compound; symmetry; system; method; remark; result; experimental value
Y₂ZrN₃; No. 139; -; N12; -; atomic volume 13.2 Å3/atom; -
CaAlGa₃O₇; No. 1; -; rev-vdW-DF2; -; calculated minimum direct band gap 2.909 eV; -
ScRhAu2; P4/mmm; -; optB88-vdW; without LO-TO splitting; highest-frequency Γ mode without LO–TO splitting 214 1/cm; -
ordered YInSe₁.₅S₁.₅; No. 1; -; BEEF-vdW; -; energy of mixing ΔE_mix (reference states: YInSe₃ and YInS₃, both in space group R3c) -0.136 meV/atom; -
MgCd4ZnTe6; P3m1; -; DFT (r2SCAN); -; me* 0.12 m_0; -
γ-TaNO; -; -1.5% uniaxial strain along [001]; hybrid DFT (HSE06); -; calculated band gap 3.42 eV; unstrained TaNO (C2/m): band gap = 2.03 eV (powder, optical)
CdZn2STeSe; C2; -; DFT (r2SCAN); without LO-TO splitting; highest-frequency Γ mode without LO–TO splitting 283 1/cm; -
GaAl₂P₃; No. 20; -; DFT (r2SCAN); -; atomic volume 20.4 Å3/atom; -
wurtzite gallium arsenide; No. 186; -; DFT (PBEsol); without LO-TO splitting; highest-frequency Γ mode without LO–TO splitting 263 1/cm; GaAs (P63mc): highest zone-centre phonon = 267 cm⁻¹ (nanostructure, Raman scattering at room temperature)
ordered ZnSiP₀.₅As₁.₅; No. 5; -; DFT (r2SCAN); without LO-TO splitting; highest-frequency Γ mode without LO–TO splitting 456 1/cm; -
PtSi₂; No. 225; -; DFT (PBEsol); -; lowest zone-center optical phonon frequency (negative if imaginary) 254.3 1/cm; -
Ti₃MoAl₄; No. 12; -; DFT (PBEsol); -; "average DOS within approximately ±0.2 eV of the Fermi level 0.745 states/eV per atom; GH 56.63 GPa; E_Hill 149.3 GPa; Poisson's ratio (Hill) 0.318; longitudinal wave speed cL in a polycrystal 6.742 km s⁻¹; transverse sound velocity vt of the polycrystalline aggregate 3.482 km s⁻¹"; -
In2Ga5P7; I-4m2; -; DFT (PBEsol); -; me* 0.11 m_0; -
BaYB₂O₆; No. 148; on the lattice of BaScB2O6; DFT (r2SCAN); -; average DOS within approximately ±0.2 eV of the Fermi level 0.798 states/eV per atom; -
ordered Mg₀.₂₅Cd₀.₇₅Te; No. 156; +1% uniaxial strain along [1-100]; DFT (PBEsol); -; atomic volume 34.1 Å3/atom; -
1T-SnSe2; P-3m1; +3.38% shear strain between [11-20] and [0001]; SCAN0; -; calculated band gap 2.20 eV; unstrained SnSe2 (1T layered hexagonal (trigonal), P-3m1): band gap = 1.0 eV (optical absorption)